Simulation summary

Task: estimate the HSE06 result for the (010) surface of Ag2GeS3 [Cc] (6.0 Å film).
Answer: calculated smallest direct gap 2.477 eV
In experiments on bulk Ag2GeS3 (Cmc21), the smallest direct gap is 2.13 eV (powder, UV-vis diffuse reflectance).

Task: estimate the HSE06 result for a (110)-oriented slab of BiTl₅Te₄ (thickness ≈ 9 Å, indices referred to the ordered cell, Rb substituted for the outermost Tl).
Answer: calculated smallest direct gap 1.464 eV

Q: What does HISS give for the (100) facet of WSnCdO₆ [P4₂nm] (4.8 Å slab)?
A: The calculated smallest direct gap is 5.044 eV.

Task: estimate the HSEsol result for the (100) facet of NaCsPo [P4/nmm] (5.4 Å slab).
Answer: calculated smallest direct gap 2.058 eV

Q: What does HSE06 give for the (112̄0) facet of MgO (magnesium monoxide) [P6₃mc] (6.5 Å slab)?
A: The calculated smallest direct gap is 4.524 eV.
Experiment gives bulk MgO (Fm-3m) a band gap of 7.8 eV (direct).

Task: estimate the PBEsol result for the (112̄0) facet of CdBeSSe [P3m1] (5.7 Å slab).
Answer: calculated smallest direct gap 2.196 eV

Task: estimate the LDA result for RbCaF₃ (rubidium calcium trifluoride) [P4/mbm].
Answer: calculated smallest direct gap 6.833 eV
In experiments on RbCaF3 (perovskite, Pm-3m), the band gap is 10.8 eV (impurity luminescence excitation spectrum).

Task: estimate the HSE06+D3 result for a two-dimensional crystal of Al₂Si₂P₃Br₃ [P31m] (1-layer).
Answer: calculated smallest direct gap 3.391 eV

Q: What does r2SCAN give for the (10-10) surface of NaLuO2 [R-3m] (3.8 Å film)?
A: The calculated smallest direct gap is 0.861 eV.

Task: estimate the TASK result for a sheet of InSb3S6 [Cmc21] (1 layer).
Answer: calculated smallest direct gap 2.376 eV

Task: estimate the MGGAC result for a two-dimensional crystal of Mo₂SSe₂Te [Cm] (layer count 2).
Answer: calculated smallest direct gap 1.279 eV

Task: estimate the sX-LDA result for the (110) facet of BaZnOS (barium zinc oxysulfide) [Pca2₁] (10.2 Å slab).
Answer: calculated smallest direct gap 2.668 eV

Task: estimate the N12-SX result for K4CdBi2 [R-3m].
Answer: calculated smallest direct gap 0.903 eV

Q: What does r2SCAN give for the (010) facet of ZnBeS₂ [Cm] (3.6 Å slab)?
A: The calculated smallest direct gap is 4.225 eV.

Q: What does HSE06@PBE give for the (11-20) surface of Tl3AsSe3 [R3m] (9.8 Å film)?
A: The calculated smallest direct gap is 1.851 eV.
As measured, bulk Tl3AsSe3 (R3m) has a band gap of 1.3 eV.

Task: estimate the HISS result for the (110) surface of K3BP2 [C2/c] (12.3 Å film).
Answer: calculated smallest direct gap 2.267 eV

Q: What does HSE06 give for ordered Sr₀.₈Ca₀.₂O [I4/m]?
A: The calculated smallest direct gap is 4.979 eV.

Task: estimate the HSE06 result for FeAsTe [P21/c].
Answer: calculated smallest direct gap 1.602 eV

Q: What does HSE06 give for the (100) facet of SiS₂ (silicon(IV) sulfide) [Pna2₁] (11.7 Å slab)?
A: The calculated smallest direct gap is 2.338 eV.

Q: What does LDA give for a two-dimensional crystal of AlInS₃ [Cmc2₁] (1-layer)?
A: The calculated smallest direct gap is 2.090 eV.

Q: What does HSE06+D3 give for a two-dimensional crystal of GaHgTeI [P3m1] (layer count 2)?
A: The calculated smallest direct gap is 1.740 eV and the m_h* (harmonic average over directions) is 3.204 m0.

Q: What does HSEsol+SOC give for LaZnPO [P4/nmm]?
A: The calculated smallest direct gap is 1.372 eV.
In the lab, LaZnPO (P4/nmm) shows a band gap of 1.5 eV (approximate).

Task: estimate the r2SCAN result for the (110) facet of ordered TlBr₀.₈I₀.₂ [I4/mmm] (10.0 Å slab).
Answer: calculated smallest direct gap 2.643 eV

Task: estimate the HISS result for FrK2As [Fm-3m].
Answer: calculated smallest direct gap 1.387 eV